Calculated properties

formula, symmetry, case, measured, method, remark, result
orthorhombic Hf3TiCu6, "Amm2, orthorhombic", -, -, DFT (LDA), -, net magnetic moment μ 0.00 μB per atom
monoclinic SrMg3PbN4, "Cm, monoclinic", -1.5% uniaxial strain along [001], -, DFT (r2SCAN), -, unit-cell parameter a 12.01 Å; unit cell dimension b 3.511 Å; unit-cell edge length c 8.466 Å; density 5.388 g/cc; avg. NN distance rNN 2.143 Å; shortest bond length from N to its first coordination sphere 2.018 Å
KMnCl3, Pm-3m, -2% biaxial strain in the (111) plane, -, PBEsol+U, -, net magnetic moment μ 0.00 μB per atom
orthorhombic CoNi5Si6, "Pmm2, orthorhombic", -, -, DFT (LDA), -, formation energy per atom -0.57 eV atom⁻¹
Cu3BrI2, Imm2, -, -, DFT (r2SCAN), -, bulk elastic modulus 45 GPa
tetragonal Sc5IrIn4, "P4/mmm, tetragonal", -, -, DFT (r2SCAN), -, formation energy per atom -0.67 eV atom⁻¹
monoclinic Mg6S5Te, "C2, monoclinic", -, -, PET-OMat-S+D3(BJ) (machine-learned potential), -, formation energy per atom -1.37 eV atom⁻¹
hexagonal WMoCo6, "P-6m2, hexagonal", -, -, WC, -, DOS within ~0.2 eV of EF 0.775 states/eV per atom; spin polarisation near the Fermi level -2.33 %; maximum local spin moment 0.367 μ_B
orthorhombic YScGaN3, "Imm2, orthorhombic", at 10 GPa, -, LAK, -, volume per atom 11.7 Å^3/atom
tetragonal Pd2NiSn, "P4/mmm, tetragonal", -, -, SevenNet-l3i5 (machine-learned potential), -, formation energy per atom -0.39 eV atom⁻¹
tetragonal CSn4, "I41/amd, tetragonal", -, -, hybrid DFT (HSE06), -, volume per atom 26.4 Å^3/atom
Mn3Pt2Fe3, R-3m, at 4.5 GPa, -, HISS, "not the ground state; doubtful: the cells may be in different spin or electronic states, so their differences needn't come from the stated change", DOS within ~0.2 eV of EF 0.172 states/eV per atom; spin polarisation near the Fermi level 20.51 %; maximum local spin moment 4.131 μ_B
tetragonal Hf5Zn3, "P4/mmm, tetragonal", -, -, MACE-MPA-0 (machine-learned potential), -, bulk elastic modulus 113 GPa
tetragonal Y2CoNi3Si4, "P-4m2, tetragonal", +1% biaxial strain in the (100) plane, -, DFT (r2SCAN), -, DOS within ~0.2 eV of EF 0.397 states/eV per atom; spin polarisation near the Fermi level 12.88 %; maximum local spin moment 0.850 μ_B
monoclinic NiMo2Si2, "C2/m, monoclinic", -, -, DFT-PBEsol, -, DOS within ~0.2 eV of EF 0.528 states/eV per atom
monoclinic Cs3RbSn4Bi4, "Cm, monoclinic", -3% uniaxial strain along [001], -, DFT-PBEsol, -, ΔE vs. the undeformed cell 3.079 meV atom⁻¹; uniaxial stress (tension positive) -0.765 GPa
tetragonal AgYTe2, "I-42d, tetragonal", -, -, PET-OMat-S (machine-learned potential), -, formation energy per atom -0.77 eV atom⁻¹
tetragonal Sc3CoAg2, "P4/mmm, tetragonal", +1.5% biaxial strain in the (001) plane, -, DFT-PBEsol, -, volume per atom 17.9 Å^3/atom
hcp copper, -, -, Cu (Fm-3m): volume 11.83 Å³/atom (diffraction), DFT (LDA), -, volume per atom 10.8 Å^3/atom
monoclinic Cu4Al2InBS8, "C2, monoclinic", "+1% biaxial strain in the (001) plane, other dimensions held", -, DFT (r2SCAN), -, hole effective mass (harmonic mean over directions) 0.927 mₑ; ΔE vs. the undeformed cell 2.081 meV atom⁻¹; average of the two in-plane principal stresses (tension taken as positive) 1.994 GPa
orthorhombic lithium tantalate (LiTaO3), "Pnma, orthorhombic", at 3 GPa, "LiTaO3 (R3c) at ambient pressure: refractive index 2.18 (at 633 nm, zero field)", HSE06+BSE, -, binding energy of the lowest Q = 0 exciton 0.538 eV; n_BSE(589 nm) 2.223
monoclinic SbSe2, "C2/m, monoclinic", -, -, HSE06+D3, -, computed energy gap 1.29 eV
trigonal Ga2AlNAs2, "P3m1, trigonal", -, -, DFT (LDA), doubtful: it includes the strain energy of another functional's geometry, formation energy per atom -0.23 eV atom⁻¹
HfTaRu2O8, C2/m, -, -, DFT-PBEsol, -, DOS within ~0.4 eV of EF 0.622 states/eV per atom; spin polarisation near the Fermi level -20.95 %; maximum local spin moment 0.454 μ_B